Calculated properties

Task: estimate the TPSS result for C1b NiMnSb (+2.4% [001] uniaxial strain, lateral dimensions fixed).
Answer: magnetic moment per atom 1.3 μ_B/atom
Experiment gives unstrained NiMnSb (F-43m) a saturation moment per atom of 1.283 μB.